MgInMoO4 (space group No. 74) by r2SCAN+U → largest atomic moment 1.74 μB, magnetisation 0.00 T, lead of parallel spins over the best other order -100 meV per magnetic atom
V7Mn8Si (space group No. 166) by DFT-r2SCAN → largest atomic moment 2.89 μB, magnetisation 0.30 T, size of the spin polarisation at Fermi level 16 %
GaMo3N5 (space group No. 33) by r2SCAN+rVV10 → largest atomic moment 0.78 μB, magnetisation 0.00 T, size of the spin polarisation at Fermi level 0.00 %, lead of parallel spins over the best other order -77 meV per magnetic atom
BaMnFe3ScO8 (space group No. 143) by r2SCAN+U → largest atomic moment 3.83 μB, magnetisation 0.00 T, lead of parallel spins over the best other order -258 meV per magnetic atom
CrRhS3 (space group P21/m) by r2SCAN+rVV10 → largest atomic moment 2.60 μB, magnetisation 0.00 T, lead of parallel spins over the best other order -34.6 meV per magnetic atom
MnCo2B (space group No. 8) by DFT-r2SCAN → largest atomic moment 3.38 μB, magnetisation 0.00 T, size of the spin polarisation at Fermi level 0.00 %, lead of parallel spins over the best other order -30 meV per magnetic atom
PrEuTiO4 (space group P4/nmm) by r2SCAN+U (remark: 4f moments left out; the magnetic order is undecided) → largest atomic moment 6.27 μB, magnetisation 0.62 T, size of the spin polarisation at Fermi level 54 %, lead of parallel spins over the best other order -1 meV per magnetic atom
dinickel trisulfide (space group No. 31) by r2SCAN+rVV10 → largest atomic moment 1.29 μB, magnetisation 0.00 T
BiRuO4 (space group No. 2) by DFT-HSE06 → largest atomic moment 1.46 μB, magnetisation 0.00 T, lead of parallel spins over the best other order -136.1 meV per magnetic atom
Zr3Mn3GaSn4 (space group No. 194) by DFT-r2SCAN (remark: the magnetic order is undecided) → largest atomic moment 3.74 μB, magnetisation 0.56 T, size of the spin polarisation at Fermi level 19 %, lead of parallel spins over the best other order 4 meV per magnetic atom
CrReO4 (space group No. 13) by r2SCAN+U → largest atomic moment 2.28 μB, magnetisation 0.00 T, lead of parallel spins over the best other order -113.6 meV per magnetic atom; vs experiment: CrReO4 (C2/m): ordered moment = 1.91 μB (for Cr, 2 K, neutron powder diffraction)
CaZn2CoTe4 (space group No. 166) by DFT-r2SCAN (remark: the magnetic order is undecided) → largest atomic moment 1.21 μB, magnetisation 0.00 T, size of the spin polarisation at Fermi level 0.00 %, lead of parallel spins over the best other order -1 meV per magnetic atom